r2SCAN+rVV10 predicts that VCl2 (C2/m) has a volume per atom of 21 Å³/atom.

DFT-PBE predicts that ordered NbAs<sub>0.25</sub>P<sub>0.75</sub> (C2, monoclinic) ([010] axis strained by -3%, remaining dimensions unchanged) (remark: doubtful) has an electronic DOS in a window of about ±0.2 eV centered on the Fermi energy of 0.114 states/eV per atom.

DFT-PBE predicts that CdHgIn2Al2O8 (Pm) has a calculated E<sub>g</sub> (direct) of 0.577 eV.

DFT-r2SCAN gives PtTe (P63mc) (remark: doubtful: it includes the strain energy of another functional's geometry) an energy relative to the R-3m phase of 262.4 meV per atom.

PW91 predicts that rhombohedral barium titanium oxide (R3m, rhombohedral) (uniaxial strain ∥ [0001]: +3%) (remark: doubtful) has a m<sub>h</sub>* (harmonic average over directions) of 1.230 m_e.

DFT-PBEsol predicts that Nb3WPt4Si4 (Pm) has a volume per atom of 15 Å³/atom.

PBE+U gives europium rhodium boride (Eu<sub>2</sub>Rh<sub>5</sub>B<sub>4</sub>) (Fmmm, orthorhombic) a unit-cell edge length a of 5.550 angstrom, a lattice constant b of 10.07 angstrom and a unit-cell edge length c of 11.27 angstrom. In the lab, it shows a = 5.492, b = 9.914, c = 11.237 Å (on the paper's own axes).

DFT-r2SCAN gives a 2D form of Sb<sub>2</sub>Se<sub>2</sub>Te (+3% in-plane biaxial strain) a mean nearest-neighbor separation of 2.909 angstrom, a thickness between the outermost atoms of 6.937 angstrom, a minimum first-shell coordination distance d<sub>min</sub> of Se of 2.841 angstrom and a maximum first-shell Se–neighbour separation r<sub>max</sub> of 2.841 angstrom.

DFT-r2SCAN gives intermetallic CuGa (P4/mmm, tetragonal) an electronic DOS in a window of about ±0.2 eV centered on the Fermi energy of 0.307 states/eV per atom.

DFT-PBE gives TaWTe8 (P422) (-1% uniaxial strain along [001]) an electronic DOS in a window of about ±0.2 eV centered on the Fermi energy of 0.396 states/eV per atom, a strain energy E<sub>s</sub> of 1.026 meV per atom and an applied uniaxial stress (σ > 0 for tension) of -0.913 GPa.

PET-OMAD-S (machine-learned potential) gives Pt3PdGe4 (Pm) (-2% uniaxial strain along [010]) a volume per atom of 16 Å³/atom.

PET-OMAD-S+D3(BJ) (machine-learned potential) gives brookite titania (Pbca, orthorhombic) ([010] axis strained by +3%, remaining dimensions unchanged) a strain energy E<sub>s</sub> of 8.443 meV per atom and an applied uniaxial stress (σ > 0 for tension) of 8.596 GPa.

DFT-PBEsol predicts that NiSb (Fm-3m) has a formation energy from the elements of 0.1 eV atom⁻¹. Measurements on NiSb (P63/mmc) find a formation enthalpy of -65.3 kJ/mol, or -0.338 eV/atom.

LAK predicts that NaLaHfZrO<sub>6</sub> (F-43m, cubic) (remark: doubtful) has an electron band mass of 2.91 m_e.

DFT-PBE gives intermetallic AuCo<sub>4</sub>In<sub>3</sub> (P-6m2, hexagonal) (under 2.5 GPa pressure) an electronic DOS in a window of about ±0.2 eV centered on the Fermi energy of 1.019 states/eV per atom, a near-E<sub>F</sub> spin polarization of -64.13 % and a highest spin magnetic moment among all atomic sites of 1.857 Bohr magnetons.

DFT-PBEsol predicts that HfPtSiP (P4/nmm, tetragonal) has a crystallographic density D<sub>x</sub> of 11.48 g cm⁻³, a mean nearest-neighbor separation of 2.610 angstrom, a unit-cell edge length a of 3.696 angstrom, a unit-cell edge length c of 9.161 angstrom and an average of the 12 shortest interatomic distances from the Hf site of 2.866 angstrom.

rVV10 predicts that HfNb3CN3 (Amm2) has an electronic DOS in a window of about ±0.2 eV centered on the Fermi energy of 0.311 states/eV per atom.

DFT-PBEsol predicts that intermetallic IrCo<sub>3</sub> (Cmmm, orthorhombic) (biaxially strained by -1.5% in the (001) plane) has a net magnetic moment μ of 1.1 μ_B/atom.

HSE06@PBE predicts that a 2D form of HfPt<sub>2</sub>SSe<sub>5</sub> (+2% uniaxial strain along the shortest lattice vector) has a calculated E<sub>g</sub> (direct) of 1.841 eV.

SevenNet-0 (machine-learned potential) predicts that HfRuSe4 (P4/mmm) (remark: without LO-TO splitting) has a highest Γ-point phonon frequency of 204 cm-1.

DFT-PBEsol gives In5PAs4 (I-4) a unit-cell edge length a of 9.556 angstrom, a unit-cell edge length c of 6.046 angstrom, a crystallographic density D<sub>x</sub> of 5.442 g cm⁻³, a mean nearest-neighbor separation of 2.594 angstrom, a minimum first-shell coordination distance d<sub>min</sub> of As of 2.631 angstrom and a maximum first-shell As–neighbour separation r<sub>max</sub> of 2.636 angstrom.

DFT-r2SCAN predicts that LiNaO2 (P4/mmm) has a volume per atom of 11 Å³/atom.

PBE+D3(BJ) predicts that rhombohedral Cd2AsI (R3m) (same cell size and shape as Cd2AsBr) has a bulk modulus B<sub>0</sub> of 30 GPa.

DFT-PBEsol predicts that In2GaPAs2 (P-4m2) (+2% biaxial strain in the (001) plane) has a strain energy E<sub>s</sub> of 5.269 meV per atom and an avg. in-plane stress (+ = tension) of 1.637 GPa.

WC gives face-centered cubic gold an electronic DOS in a window of about ±0.2 eV centered on the Fermi energy of 0.285 states/eV per atom, a mean Fermi speed of 13.37 10⁵ m/s, a VRH shear modulus G of 23.61 GPa, a VRH-averaged elastic modulus E of 67.75 GPa, a C<sub>11</sub> of 191.0 GPa and a C<sub>12</sub> of 164.7 GPa. Experiment gives it a shear modulus of 29 GPa, a Young's modulus of 79 GPa, a C11 of 191 GPa (cubic, 298 K) and a C12 of 166 GPa (single crystal).

DFT-r2SCAN gives orthorhombic vanadia (Pmmn, orthorhombic) (biaxially strained by -3.6% in the (001) plane) a m<sub>h</sub>* (harmonic average over directions) of 3.520 m_e, a strain energy E<sub>s</sub> of 27.55 meV per atom and an avg. in-plane stress (+ = tension) of -9.699 GPa.

DFT (LDA) predicts that Bi2Se3 (Pnma) (at 1.5 GPa) has a maximum first-shell Bi–neighbour separation r<sub>max</sub> of 3.265 angstrom and a volume change of -3.149 %.

DFT (LDA) gives CuInSSe (P3m1, trigonal) a calculated energy gap of 0.0 eV. When CuInSSe (I-42d) is measured, the band gap is 1.25 eV (powder, diffuse reflectance).

DFT-PBE predicts that magnesium tin tantalum oxide (MgSnTa<sub>2</sub>O<sub>8</sub>) (Amm2, orthorhombic) has a m<sub>h</sub>* (harmonic average over directions) of 1.528 m_e.

rev-vdW-DF2 predicts that intermetallic HfOs (Pm-3m, cubic) (biaxially strained by +2% in the (111) plane) has a lowest Γ-point phonon frequency excluding acoustic modes (imaginary reported as negative) of 140.9 cm-1.

DFT-PBE gives intermetallic YCoGa<sub>5</sub> (P4/mmm, tetragonal) (biaxially strained by +1.5% in the (001) plane) a unit-cell edge length a of 4.291 angstrom, a unit-cell edge length c of 6.776 angstrom, a crystallographic density D<sub>x</sub> of 6.608 g cm⁻³, a mean nearest-neighbor separation of 2.644 angstrom, a minimum first-shell coordination distance d<sub>min</sub> of Co of 2.499 angstrom and a maximum first-shell Co–neighbour separation r<sub>max</sub> of 2.499 angstrom. In the lab, unstrained YCoGa5 (HoCoGa5-type tetragonal, P4/mmm) shows a = 4.213, c = 6.793 Å (single crystal, 296 K, single-crystal X-ray diffraction).

DFT (LDA) predicts that ZrSi<sub>4</sub>CGe<sub>4</sub> (R3m, rhombohedral) has a calculated energy gap of 0.0 eV.